Calculations on Th2CuB10 (space group Pbam) with HSE06 yield a calculated band gap of 0.0 eV.
Experiment gives Sr2Nb2O7 (Cmc21) a band gap of 4.1 eV ((110) layered perovskite). Calculations on layered perovskite strontium pyroniobate (space group Cmc21) with HSE06 yield a calculated band gap of 4.2 eV.
When Sr2TiO4 (I4/mmm) is measured, the band gap is 3.33 eV (Ruddlesden-Popper n=1 layered perovskite, tetragonal, powder, UV-Vis diffuse reflectance). Calculations on Ruddlesden-Popper strontium orthotitanate (space group I4/mmm) with HSE06 yield a calculated band gap of 3.5 eV.
With HSE06, we obtain for Ca3VN3 (space group Cmcm) a calculated band gap of 1.9 eV.